{"formula": "CaSrNI", "sg": "R3m", "xc": "r2SCAN", "remark": "without LO-TO splitting", "maximum zone-center phonon frequency (no LO-TO splitting) [cm⁻¹]": 372}
{"formula": "hexagonal MoP", "case": "biaxially strained by +1% in the (0001) plane", "xc": "PET-OMAD-S (machine-learned potential)", "volume [Å³ per atom]": 14, "lab value": "unstrained MoP (P-6m2): volume 14.35 Å³/atom (diffraction)"}
{"formula": "NbTa2CN2", "sg": "Pm", "xc": "r2SCAN", "enthalpy of formation [eV/atom]": -1.0}
{"formula": "TaNbV4", "sg": "F-43m", "xc": "PBEsol", "electronic density of states near the Fermi level (within about 0.2 eV) [states/eV per atom]": 1.531, "G_Hill [GPa]": 33.30, "aggregate Young's modulus Y (VRH) [GPa]": 94.78, "C11 [GPa]": 254.0, "C12 [GPa]": 181.8, "C44 [GPa]": 31.57}